Calculations on RbScTe₂ [P6₃/mmc, no. 194] with r2SCAN+D3(BJ) yield a hole effective mass (harmonic mean over directions) of 0.360 m_e.

Calculations on a (1 0 0)-oriented surface of Cs₂CdGeTe₄ [I4̄2m, no. 121] (13.5 Å thick) with HSE06 hybrid DFT yield a calculated band gap of 1.89 eV.

Calculations on Ca₂AgZn₅ [P2₁/m, no. 11] with HISS yield an average DOS within approximately ±0.4 eV of the Fermi level of 0.371 states/eV per atom.

With TM, we obtain for hafnium at the lutetium position (HfLu) in Lu₂MnSe₄ [I4₁/amd, no. 141] (substituted fraction x = 1/8) (remark: doubtful: the moment doesn't fit the electron count, so bands are partly filled on this k-mesh) a net spin magnetization integrated over the cell of 19.22 μB and a maximum spin magnetic moment on a single atom of 4.247 μB.

With HSE06 hybrid DFT, we obtain for germanium at the aluminum position (GeAl) in SrAl₂Se₄ [Cccm, no. 66] (substituted fraction x = 1/16) (remark: doubtful: it includes the strain energy of another functional's geometry) a substitution energy of 2.81 eV.

With SevenNet-0 (machine-learned potential), we obtain for La₃SO₃ [R3̄, no. 148] an enthalpy of formation of -3.11 eV/atom.

With r2SCAN+SOC, we obtain for a neutral antimony self-interstitial (Sbᵢ) in InGaAl₂Sb₄ [P4̄2m, no. 111] (32 atoms per supercell, pure elements as reference) (remark: doubtful: it includes the strain energy of another functional's geometry) an E_form of 0.92 eV.

Calculations on a (1 1 0)-oriented surface of Ti₂CO [I4₁/amd, no. 141] (4.5 Å thick) with HSE06 hybrid DFT yield an average DOS within approximately ±0.2 eV of the Fermi level of 0.310 states/eV per atom.

With HSE06 hybrid DFT, we obtain for the (100) surface of Cs2ZnSnTe4 [I-42m] (13.5 Å film) a calculated minimum vertical band gap of 1.987 eV.

Calculations on Hg₃STe₂ [C2, no. 5] with MACE-MPA-0 (machine-learned potential) yield a compression modulus of 16 GPa.

With r2SCAN meta-GGA, we obtain for the (110) surface of LiScIrSb [F-43m] (6.8 Å film) a calculated band gap of 0.00 eV.

With HSEsol, we obtain for a (0 1 0)-oriented surface of lithium metaplumbate [C2/c, no. 15] (13.9 Å thick) an ionization potential of 6.39 eV.

With PET-OMat-S (machine-learned potential), we obtain for CrMo₂CN₂ [P6̄m2, no. 187] an elastic stiffness coefficient c44 of 124.6 GPa, a ν (Hill average) of 0.236, a polycrystalline longitudinal sound velocity of 7.903 km/s, a polycrystalline transverse sound velocity of 4.647 km/s and a θ_D from elastic constants of 719.3 K.

Experimentally, NaSrAs (P-62m) has a volume of 27.04 Å³/atom (diffraction). Calculations on NaSrAs [F4̄3m, no. 216] with r2SCAN meta-GGA yield an average volume per atom of 31.1 Å^3/atom.

Calculations on Ga substituting for Si (3-fold site) in LaPtSi2 [C2/c] (1 in 16) with r2SCAN meta-GGA yield an average DOS within approximately ±0.4 eV of the Fermi level of 0.355 states/eV per atom.

With DFT (PBEsol), we obtain for Pd₂₀AgAu₃ [I4/mmm, no. 139] an average DOS within approximately ±0.4 eV of the Fermi level of 1.449 states/eV per atom, a max. Γ phonon freq. (computed cell) of 227.6 cm-1 and an energy relative to the composition-weighted average of Pd₅Au and Pd₅Ag in their P4/mmm forms of -2.715 meV per atom.

With HISS, we obtain for Ta₅Mn₄Fe [P4/mmm, no. 123] a calculated band gap of 0.00 eV.

Calculations on indium at the bismuth position (InBi) in Pd₂BiO₄ [P1̄, no. 2] (substituted fraction x = 1/4) with v2-sregTM yield an average DOS within approximately ±0.4 eV of the Fermi level of 0.208 states/eV per atom.

With r2SCAN+rVV10, we obtain for a (112̄0)-oriented surface of cesium hexafluoroaurate [R3̄m, no. 166] (16.1 Å thick) a CBM depth below vacuum of 6.35 eV.

With HISS, we obtain for zinc at the silver position (ZnAg) in a sheet of Ag₂HfCl₆ (substituted fraction x = 1/8) a CBM depth below vacuum of 3.69 eV.

With HISS, we obtain for a (1 0 0)-oriented surface of Ti₄Mo [I4/m, no. 87] (3.6 Å thick) (remark: doubtful: it includes the strain energy of another functional's geometry) a surface energy of 2.51 J/m^2.

With HSE06 hybrid DFT, we obtain for zinc at the magnesium position (ZnMg) in MgCdSSe [P4/mmm, no. 123] (substituted fraction x = 1/8) a substitution energy of 1.70 eV.

Calculations on the (111) surface of Cs2ZrCl6 [Fm-3m] (12.0 Å film) with HSEsol yield a CBM depth below vacuum of 2.69 eV.

Calculations on Be₂Mg₄Te₃Se₂S [Cm, no. 8] with DFT (PBEsol) yield an average volume per atom of 25.3 Å^3/atom.